Computed values

[DFT (PBEsol)] WNbS4, 2D slab, +2% biaxial strain in its plane: work function φ = 5.97 eV
[DFT (PBE)] Ti2CN [R-3m]: V/N = 9.9 Å³ per atom
[DFT (PBE)] PdPt3Ge2Si2 [Pm]: V/N = 16.1 Å³ per atom
[PBE+SOC] VNb4C2N3 [P-6m2]: density of states within about 0.2 eV of the Fermi energy = 0.487 states/eV per atom
[DFT (LDA)] YScN2 [P4/mmm] (remark: without LO-TO splitting): highest Γ-point phonon frequency = 535 cm-1
[DFT (PBEsol)] Ba2ZnWO6 [Fm-3m]: V/N = 13.2 Å³ per atom; vs experiment: volume 13.37 Å³/atom (diffraction)
[PBE+D3(BJ)] platinum disulfide (PtS2) [P-3m1], +3% uniaxial strain along [1-100], other dimensions held (remark: without LO-TO splitting): highest Γ-point phonon frequency = 324 cm-1; vs experiment: PtS2 (P-3m1): highest zone-centre phonon 343 cm⁻¹ (film, Raman)
[PBE0] CaCdF4 [Cmmm], on the lattice of CaZnF4: calculated minimum direct band gap = 7.841 eV